Simulation summary

| Formula | Symmetry | Case | measured | Theory | Result |
|---|---|---|---|---|---|
| AlLa$_{2}$O$_{6}$Ru | P4/mmm, #123 | - | - | r2SCAN | energy of formation -2.99 eV per atom |
| CsRbSnF6 | P3m1 | -1% biaxial strain in the (10-10) plane | - | PBEsol | energy relative to the unstrained cell 0.847 meV/atom; mean in-plane stress, positive in tension -0.417 GPa |
| Hf2SSe3 | P3m1 | +2.4% uniaxial strain along [11-20] | unstrained Hf2SSe3 (alloy, P-3m1): band gap 1.35 eV (300 K, optical absorption edge) | PBE+D3(BJ) | calculated band gap 0.33 eV |
| HfN$_{3}$RuTi | P3m1, #156 | - | - | PBE | density 9.843 g/cm³; mean distance to the nearest neighbour 2.161 Å; lattice constant a 3.202 Å; lattice constant c 7.021 Å; mean distance from the Ru site to its 6 nearest neighbours 2.141 Å |